Q: What does DFT-PBEsol give for LiIr3 [P4/mmm]?
A: The cell volume per atom is 14 Å³ per atom.
Measurements on LiIr3 (Imm2) find a volume of 13.57 Å³/atom (diffraction).

Task: estimate the DFT-PBEsol result for SnIn2CdO6 [R3].
Answer: lowest zone-centre optic mode frequency (negative when imaginary) 101.1 cm^-1

Q: What does WC give for ordered ZrIn0.5Al0.5 [I-4m2]?
A: The formation energy from the elements is -0.4 eV per atom.

Task: estimate the DFT-PBEsol result for chalcopyrite MgSiAs2 [I-42d].
Answer: cell volume per atom 23 Å³ per atom